A substitutional Ga impurity at the Mg site in K2MgC2O6 (R-3m, #166) (on 1 of 4 sublattice sites) was studied in hybrid DFT (HSE06), where its computed max. energy gap near E_F equals 2.442 eV, its computed E_gap (HOMO-LUMO) equals 1.353 eV, its net μ_spin per cell equals 1 μB and its maximum atom-resolved spin moment equals 0.385 μB.
Within DD-RSH-CAM, a substitutional Mn impurity at the Mg site (site 2 of 2) in β-MgMoO4 (on 1 of 8 sublattice sites) is found to have a computed max. energy gap near E_F of 6.852 eV, a computed E_gap (HOMO-LUMO) of 6.852 eV, a net μ_spin per cell of 5 μB and a maximum atom-resolved spin moment of 4.481 μB. When MgMoO4 (C2/m) is measured, the optical gap is 4.97 eV (the energy at which the edge's Urbach tails converge, from 100 to 500 K, by optical absorption, on a single crystal).
A substitutional Ge impurity at the Ga site in CsGaS3 (P21/c, #14) (on 1 of 8 sublattice sites) was studied in DFT-PBEsol, where its computed max. energy gap near E_F equals 1.213 eV and its computed E_gap (HOMO-LUMO) equals 0.241 eV. In experiments on CsGaS3 (P21/c), the optical gap is 2.78 eV (at an unstated temperature, by diffuse reflectance spectroscopy, on a powder).
Within DD-r²SCANH, RbPS3 (Immm, #71) is found to have a computed max. energy gap near E_F of 4.253 eV and a computed E_gap (HOMO-LUMO) of 4.253 eV.
A substitutional Cl impurity at the Se site (4-fold site) in Ag2SiSe3 (P21/c, #14) (on 1 of 12 sublattice sites) was studied in hybrid DFT (HSE06), where its computed max. energy gap near E_F equals 1.493 eV and its computed E_gap (HOMO-LUMO) equals 0.000 eV.
A substitutional S impurity at the As site in InAl3AsSb3 (P1, #1) (on 1 of 4 sublattice sites) was studied in DFT (r2SCAN), where its computed max. energy gap near E_F equals 0.535 eV and its computed E_gap (HOMO-LUMO) equals 0.000 eV.
Within PBEsol+D3(BJ), a substitutional Al impurity at the Zn site in ZnSb2 (P43212, #96) (on 1 of 8 sublattice sites) (remark: doubtful) is found to have a computed max. energy gap near E_F of 0.440 eV.
Within DFT-PBEsol, neutral antisite Al on the B sublattice in GaAlBP3 (P3m1, #156) (simulation box of 54 atoms) is found to have a computed max. energy gap near E_F of 0.779 eV and a computed E_gap (HOMO-LUMO) of 0.779 eV.